Calculated properties

DFT-PBE run on CoH (Fm-3m) finished: mean atomic volume = 6.4 A^3/atom
PET-OMat-S (machine-learned potential) run on Be (P63/mmc) finished: VRH shear modulus G = 127.0 GPa, isotropic Young's modulus in the Voigt–Reuss–Hill (VRH) scheme = 281.8 GPa, elastic stiffness constant C11 = 270.1 GPa, elastic stiffness constant C12 = 66.05 GPa, elastic stiffness constant C13 = 18.92 GPa, elastic stiffness constant C33 = 334.0 GPa; vs experimental value: shear modulus 143 GPa (hcp), Young's modulus 300 GPa (hcp, 293 K), C11 292 GPa (single crystal), C12 26.7 GPa (hcp, single crystal, 298 K), C13 14 GPa (single crystal, 298 K, adiabatic), C33 342.2 GPa (hexagonal, single crystal, 75 K)
DFT-PBEsol run on TiNbCo6 (P-6m2) (remark: doubtful) finished: mean atomic volume = 11.4 A^3/atom
DFT-r2SCAN run on LuYSi2O7 (C2/m) finished: directionally averaged hole effective mass (harmonic mean) = 2.630 mₑ
DFT-r2SCAN run on hafnium disulphide (HfS2) (P42/nmc) finished: theoretical lowest direct band-gap energy E_dir = 1.137 eV
DFT-PBE run on indium(III) nitride (InN) finished: mean atomic volume = 16.3 A^3/atom; vs experimental value: volume 15.39 Å³/atom (diffraction)
DFT (LDA) run on Ag3Pd (P-6m2) finished: bulk modulus K = 158 GPa
DFT-PBE run on B1 magnesium telluride finished: density = 4.735 g/cc, mean nearest-neighbour distance = 2.986 Å, cell length a = 5.973 Å, ⟨d_NN⟩ (Mg site, 2-fold coordination) = 2.986 Å; vs experimental value: MgTe (wurtzite, P63mc): density 3.86 g/cm³ (calculated density)